Zn₂PCl in P3m1 by PBE+D3(BJ) → volume 22.2 Å³ per atom
PtNi₂ in Immm by DFT (PBE) (remark: doubtful: it includes the strain energy of another functional's geometry) → energy of formation -0.04 eV per atom
W2O3Se3 in Cmm2 by PET-MAD-S 1.6 (machine-learned potential) → volume 27.8 Å³ per atom
BaZrO₃ in Pm-3m, using the BaTiO₃ cell parameters by GW (G0W0 from PBE) → theoretical band gap 4.97 eV [measured: unstrained BaZrO3 (cubic perovskite, Pm-3m): band gap = 4.76 eV (UV-visible transmittance)]
Ba₃ZnP₂O in P4/mmm by SevenNet-l3i5 (machine-learned potential) → bulk modulus 38 GPa
In₄PAs₃ in Pm by PET-OMAD-S (machine-learned potential) → shear modulus (Hill average) 25.61 GPa, Young's modulus (Hill average) 66.60 GPa, Poisson's ratio (Hill average) 0.300, Vickers hardness (empirical estimate) 3.867 GPa, longitudinal speed of sound in a polycrystal 4.077 km/s, transverse speed of sound in a polycrystal 2.179 km/s
tetragonal Nb₄N₃, +1% (001) biaxial strain by SevenNet-0 (machine-learned potential) → energy relative to the unstrained cell 3.120 meV/atom, mean in-plane stress, positive in tension 4.021 GPa
PdCoSi4 in R-3m by DFT (PBEsol) → density of states within about 0.2 eV of the Fermi level 0.177 states/eV per atom
A-type Gd₂O₃, -4.5% uniaxial strain parallel to [1-100] by HSE06+D3(BJ) → largest spin moment on one atom 6.837 μB
B₂NP in P3m1, +0.5% uniaxial strain parallel to [1-100] by BLYP → energy relative to the unstrained cell 0.213 meV/atom, uniaxial stress, positive in tension 1.676 GPa
CaMnPb₂ in I4/mmm by DFT (PBE) (remark: not the ground state) → density 7.813 g/cm³, mean distance to the nearest neighbour 3.085 Å, lattice constant a 4.632 Å, lattice constant c 20.18 Å, mean distance from the Ca site to its 12 nearest neighbours 3.405 Å
CdHgSTe in P3m1, -1.5% biaxial strain in the (0001) plane by PBE0 (remark: doubtful: the run may have ended in a false, metastable or unconverged electronic or spin state) → theoretical smallest direct gap 0.681 eV
Ga₄TeSe₂S in P3m1 by PBE+D3(BJ) → mean electron mass 0.12 electron masses
ScAlN₂ in C2/m by PW91 → theoretical smallest direct gap 2.542 eV
NbW₂Ge₆ in C222 by DFT (PBEsol) → density 10.87 g/cm³, mean distance to the nearest neighbour 2.628 Å, lattice constant a 4.871 Å, lattice constant b 8.384 Å, lattice constant c 6.707 Å, mean distance from the Ge site to its 10 nearest neighbours 2.737 Å
L11 CoPt in R-3m, spin polarization neglected by DFT (PBEsol) → lattice constant a 2.658 Å, lattice constant c 12.46 Å, density 16.59 g/cm³, mean distance to the nearest neighbour 2.583 Å [measured: CoPt (P4/mmm): density = 15.5 g/cm³ (equiatomic permanent-magnet alloy)]